NbCo4Ge5 (P4/mmm) by r2SCAN meta-GGA (remark: doubtful: it includes the strain energy of another functional's geometry) → energy of formation 0.06 eV per atom
Au8Ag3 (C2/m) by r2SCAN meta-GGA → density of states within about 0.4 eV of the Fermi level 0.253 states/eV per atom
MnRh5Ag2 (I4/mmm) by PBEsol+DMFT (remark: not the ground state) → largest lasting moment of a d shell in the paramagnet 3.033 μB, largest instantaneous moment of a d shell 3.373 μB
C10H10Br6IN2P (C2/m), at 3 GPa by r2SCAN+D3(BJ) → volume 13.7 Å³ per atom
ZnNbF6 (Fm-3m), -0.5% biaxial strain in the (001) plane by DFT (PBEsol) (remark: doubtful: the average over energy may be far from the value at the Fermi level itself, and can even change the other way) → density of states within about 0.2 eV of the Fermi level 1.814 states/eV per atom
Ir2GeB2 (I4/mmm) by DFT-LDA (remark: doubtful: it includes the strain energy of another functional's geometry) → energy of formation -0.14 eV per atom
SmNiSi (I41md) by PBEsol+SOC → density of states within about 0.2 eV of the Fermi level 3.349 states/eV per atom, largest spin moment on one atom 5.274 μB, largest orbital moment on one atom, in size 2.076 μB
ScMn2Al5 (I4/mmm) by PET-OMat-S (machine-learned potential) → volume 15.3 Å³ per atom
RuNi3Cu4 (P-4m2) by DFT (PBEsol) → shear modulus (Hill average) 71.99 GPa, Young's modulus (Hill average) 192.2 GPa, elastic constant C11 246.9 GPa, elastic constant C12 166.9 GPa, elastic constant C13 169.6 GPa, elastic constant C33 236.6 GPa
Ti4PtGa (I422) by SevenNet-l3i5 (machine-learned potential) → volume 17.0 Å³ per atom
LaSO (Cmce), +1.2% shear strain between [100] and [001] by DFT (PBEsol) (remark: without LO-TO splitting) → top optical phonon 502 cm⁻¹ [experiment: unstrained LaSO (Cmce): highest zone-centre phonon = 498 cm⁻¹ (powder, Raman)]
Pb2MgSTeSe (Cm) by DFT (PBEsol) → volume 26.7 Å³ per atom
Nb2MoReSe8 (P3m1), -2% biaxial strain in the (0001) plane by r2SCAN+rVV10 → density of states within about 0.4 eV of the Fermi level 0.532 states/eV per atom, energy relative to the unstrained cell 11.82 meV/atom, mean in-plane stress, positive in tension -4.279 GPa
wurtz-stannite MgCu2SiSe4 by mBJ → calculated band gap 1.67 eV
IrCoCu2Al6 (P3m1) by MACE-MPA-0 (machine-learned potential) → lowest optical phonon at the zone centre (negative if imaginary) 84.49 cm⁻¹
Pb5Ge4Si7 (Pm) by r2SCAN meta-GGA → density of states within about 0.4 eV of the Fermi level 0.201 states/eV per atom
Y2AuCu (Pmc21) by r2SCAN+D3(BJ) → density of states within about 0.2 eV of the Fermi level 0.732 states/eV per atom
Sc2Cu2GeSiSb2 (P-4m2) by r2SCAN-L → volume 18.6 Å³ per atom
SrRh2SiGe (I4mm) by HSE06 hybrid DFT → calculated band gap 0.00 eV
Hf5SSe4Te5 (P3m1), on the lattice of Pt5SSe4Te5 by r2SCAN+rVV10 → mean distance to the nearest neighbour 2.668 Å, mean distance from the Hf site to its 6 nearest neighbours 2.681 Å
Pt2CoNiAl6 (Pm), +1.5% biaxial strain in the (001) plane by PET-OMat-S (machine-learned potential) → energy relative to the unstrained cell 5.116 meV/atom, mean in-plane stress, positive in tension 3.554 GPa
LaMn2 (Fd-3m), on the lattice of LaAl2 by DFT (PBEsol) → net moment 2.01 μB per atom
Na2CdPb (Cmcm) by PET-MAD-S 1.6 (machine-learned potential) → bulk modulus 18 GPa
LiBi2NbO6 (R3) by DFT (PBEsol) → bulk modulus 66 GPa